DFT results

r2SCAN run on orthorhombic Ti2Cr4Si5 (space group Ibam, orthorhombic) finished: density of electronic states at εF = 0.56 per eV per atom
r²SCAN + spin-orbit coupling run on tetragonal LaPaGe2O8 (space group I-4m2, tetragonal) finished: valence-band spin splitting = 0.00 meV, spin splitting ΔCB = 41 meV
r2SCAN run on orthorhombic Y5Ag2Si2 (space group Cmce, orthorhombic) finished: color coordinate L* = 73, color coordinate a* = 3, yellowness (b*) = 1, chroma C* = 3
r2SCAN run on Y2Ni2Ga (space group Immm) finished: 4p orbital population per Ga atom (occupied states) = 2.6, centroid of the occupied Ga 4p PDOS (EF = 0) = -2.53 eV
r2SCAN run on hexagonal HfRhIn (space group P-62m, hexagonal) finished: 5p orbital population per In atom (occupied states) = 2.3, centroid of the occupied In 5p PDOS (EF = 0) = -2.99 eV
r2SCAN run on orthorhombic MnRh4Al3 (space group Pmmm, orthorhombic) finished: reflectivity at 450 nm = 46 %, reflectivity at 550 nm = 49 %, reflectivity at 633 nm = 51 %, reflectivity at 650 nm = 51 %
r2SCAN run on cubic TaRuRhAl (space group F-43m, cubic), Mössbauer hyperfine parameters of 99Ru finished: Ru IS vs. Ru metal = -0.22 mm/s, Ru quadrupole coupling constant = 0.00 mm/s
r2SCAN run on Hf4BC2 (space group Cmcm) finished: Hf 5d projected DOS at the Fermi level (states/eV per Hf atom) = 0.57, B 2p projected DOS at the Fermi level (states/eV per B atom) = 0.25, C 2p projected DOS at the Fermi level (states/eV per C atom) = 0.098
r²SCAN+U+rVV10 run on monoclinic TiCl3 (space group C2/m, monoclinic) finished: energy above the convex hull = 0.0 meV atom⁻¹, mass per unit volume = 2.64 g/cm³ [measured: TiCl3 (phase not stated): density = 2.66 g/cm³ (298 K, printed as relative density)]
r2SCAN run on monoclinic Au12In5Si2 (space group C2/m, monoclinic) finished: average Bader charge of Au = -0.48 e, average Bader charge of In = 0.81 e, average Bader charge of Si = 0.85 e
r2SCAN run on rhombohedral Sc4MgIr2Cu (space group R-3m, rhombohedral) finished: intraband plasma frequency = 3.58 eV, root mean square (RMS) electron velocity on the Fermi surface = 3.60 ×10⁵ m/s, resistivity–mean free path product (ρλ) = 14.5 ×10⁻¹⁶ Ω m², plasma frequency along the direction where it is lowest = 3.36 eV, highest plasma frequency ωp in any direction = 3.68 eV, ρ × λ (best axis) = 13.8 ×10⁻¹⁶ Ω m²
r²SCAN+rVV10 run on trigonal BiHfSe (space group P3m1, trigonal) finished: average Bader charge of Bi = -0.54 e, average Bader charge of Hf = 1.62 e, average Bader charge of Se = -1.08 e
r2SCAN run on monoclinic Sr2Ca (space group C2/m, monoclinic) finished: closest Sr–Ca contact distance = 4.09 angstrom, shortest Sr–Sr bond length = 4.09 angstrom
r²SCAN+rVV10 shifted to the HSE06 gap run on orthorhombic CsBBr4 (space group Cmcm, orthorhombic) finished: long-wavelength limit of the optical refractive index n∞ = 1.64, ε∞ = 2.70, RI at 589 nm = 1.67, optical anisotropy Δn in the long-wavelength limit = 0.023, birefringence at 589 nm = 0.024, V-number = 40
r²SCAN+rVV10 run on triclinic Li2C6H4O8S2·2H2O (space group P-1, triclinic) finished: Li-site Vzz = 0.047 ×10²¹ V/m², Li-site field-gradient asymmetry parameter = 0.53, magnitude of CQ(Li) = 0.045 MHz, highest-frequency Li NQR line = 0.024 MHz, S-site Vzz = 1.57 ×10²¹ V/m², S-site field-gradient asymmetry parameter = 0.73
r2SCAN run on trigonal CaScOsO6 (space group P-31c, trigonal) finished: magnitude of the spin contribution to the osmium magnetic moment in the presence of SOC = 0.43 μB, total spin magnetic moment with spin-orbit coupling = 0.92 μB per formula unit
r²SCAN+rVV10 run on triclinic C4H4O2 (space group P-1, triclinic) finished: C45 = 2.7 GPa, C46 = 4.0 GPa, C56 = 4.4 GPa
r2SCAN run on BaPtSn2 (space group R-3m) finished: N(EF) including spin-orbit coupling = 0.35 per eV per atom
r2SCAN run on rhombohedral Sc4Ir2PdZn (space group R-3m, rhombohedral) finished: density of electronic states at εF = 0.56 per eV per atom
r2SCAN run on KTlMgF4 (space group I4mm) finished: mh (∥ ab) = 0.79 m_e
r2SCAN run on Sr2YPd9 (space group R-3m) finished: energy width ΔE of the hyperbolic window = 0.00 eV, mean imaginary dielectric constant ε₂ due to interband transitions at wavelengths of 800 to 2500 nm = 37
r²SCAN+rVV10 run on monoclinic C7H3BrFNO3 (space group P21, monoclinic) finished: mean atomic volume = 11.8 A^3/atom [measured: volume = 12.48 Å³/atom (173 K, diffraction)]
r²SCAN+U run on triclinic NiCr3P6Te2O24 (space group P1, triclinic) finished: energy above the convex hull = 92 meV atom⁻¹, mass per unit volume = 3.84 g/cm³, formation energy with SOC = -2.107 eV atom⁻¹
r2SCAN run on tetragonal La2RhAu3Al4 (space group P-4m2, tetragonal) finished: ε″ (interband, 3 eV) = 7.6, ε″ (interband, 5 eV) = 7.7